DFT results

* intermetallic Sr3Pt3Sn (Cmcm, no. 63): r2SCAN cell volume per atom 26 Å3/atom
* intermetallic HfCo2Ir (P4/mmm, no. 123): r2SCAN imaginary part of the interband dielectric function at 3 eV 27, imaginary part of the interband dielectric function at 5 eV 10
* cobalt indium niobium sulfide (CoInNbS3) (P2_1/m, no. 11): r2SCAN ratio of bulk to shear moduli (K/G) 1.46, speed of sound (longitudinal) 3.72 km/s, transverse sound velocity 2.23 km/s, Debye velocity 2.46 km/s, Debye temperature 268 K, theoretical minimum κL 0.61 W/mK
* MnP3O9 (P-1): r²SCAN+U average electron effective mass 5.10 m_e
* intermetallic Mg12InGa6 (R-3, no. 148): r2SCAN cell volume per atom 20 Å3/atom
* intermetallic Ba2GaSn6 (Fm-3m, no. 225): r2SCAN L* value 84, a* -1, CIELAB yellow-blue coordinate b* -1, CIE 1976 a,b chroma 1
* Zr2MnAg (P4/mmm): r2SCAN electronic DOS at the Fermi energy 0.65 per eV per atom
* ordered Mg0.5Zn2.5Pd2 (P4/mmm, no. 123): r2SCAN number of electrons in occupied 4d states per Pd atom 9.6, Pd 4d-band center vs. EF (occupied states) -3.29 eV, number of electrons in occupied 3d states per Zn atom 10, Zn 3d-band center vs. EF (occupied states) -7.52 eV
* Ca2AuO2Cl (R-3m, no. 166): r2SCAN conduction-band density-of-states effective mass 2.2 m_e, effective density of states at the conduction band edge at 300 K 8.5e+19 cm⁻³, gap to the next-higher conduction band 1.93 eV, effective mass (holes) 12 m_e, effective hole mass for density of states calculations 21 m_e, effective DOS Nv (T = 300 K) 2.4e+21 cm⁻³
* intermetallic Mg3CuAg4 (I4/mmm, no. 139): r2SCAN principal component of the electric field gradient at the copper site 0.27 ×10²¹ V/m², Cu-site field-gradient asymmetry parameter 0.00, modulus of the copper nuclear quadrupole coupling e²Qq/h 1.42 MHz, position of the highest-frequency peak in the copper NQR spectrum 0.710 MHz, principal component of the electric field gradient at the silver site 2.50 ×10²¹ V/m², Ag-site field-gradient asymmetry parameter 0.89
* cesium thallium molybdenum oxide (CsTlMo2O8) (P-3m1, no. 164): r2SCAN energy above the convex hull 10 meV/atom, cohesive energy per atom 4.96 eV atom⁻¹, D_calc 4.34 g/cm³, ΔHf (incl. SOC) -1.884 eV atom⁻¹
* Ba3Fe2Ge4O14 (C2): HSE06 calculated Eg^dir 3.79 eV
* ordered GeSe0.75S0.25 (P-1, no. 2): GW (G0W0 from r²SCAN) calculated Eg^dir 1.61 eV, quasi-particle pole strength at the valence band top 0.76, quasiparticle weight at the conduction band minimum 0.78, calculated band gap with SOC 1.60 eV, calculated minimum direct band gap with spin-orbit coupling 1.60 eV [measured: GeSe0.75S0.25 (alloy, Pnma): band gap 1.27 eV (nanostructure, diffuse reflectance)]
* rubidium plutonium oxide (Rb2PuO5) (P4/mmm, no. 123): r2SCAN density of states at the Fermi energy including spin-orbit interaction 0.40 per eV per atom
* Zr6C2NS3 (C2/m, no. 12): r2SCAN mean imaginary part of the interband dielectric function from 800 to 2500 nm 20
* Ba2ZrIrO6 (Fm-3m): r2SCAN stiffness matrix element C11 322 GPa, stiffness matrix element C12 108 GPa, stiffness matrix element C44 77.5 GPa
* BaSr2Ag9 (R-3m): r2SCAN average Bader charge of Ba 1.27 e, average Bader charge of Sr 1.32 e, average Bader charge of Ag -0.43 e
* intermetallic CeCuSn (P6_3/mmc, no. 194): r2SCAN electronic DOS at the Fermi energy 0.15 per eV per atom
* ZnInGaSe2S2 (P1, no. 1): r2SCAN conduction-band density-of-states effective mass 0.20 m_e, effective density of states at the conduction band edge at 300 K 2.3e+18 cm⁻³, gap to the next-higher conduction band 1.42 eV, effective mass (holes) 0.90 m_e, effective hole mass for density of states calculations 2.4 m_e, effective DOS Nv (T = 300 K) 9.6e+19 cm⁻³
* LaInS3 (P21/m): r²SCAN shifted to the HSE06 gap refractive index for 589 nm light polarised at an angle of 18° to the a-axis 2.76, refractive index along the b axis at 589 nm 2.86, refractive index at 10° from [001] at a wavelength of 589 nm 2.91
* LiY6In5 (Cmmm): r2SCAN Re(ε) at 633 nm -0.03, imaginary part of the dielectric function at 633 nm 24
* AlSnSe (R-3m): r²SCAN+rVV10 L* value 61, a* -1, CIELAB yellow-blue coordinate b* -3, CIE 1976 a,b chroma 4
* intermetallic FeRh2Zn (P4/mmm, no. 123): r2SCAN partial DOS of Fe 3d states at EF per eV and Fe atom 0.10, partial DOS of Rh 4d states at EF per eV and Rh atom 0.25, partial DOS of Zn 3d states at EF per eV and Zn atom 0.011
* LaYAsS (R3m, no. 160): r²SCAN+rVV10 reflection dip wavelength λ_dip 730 nm, dip reflectance 4 %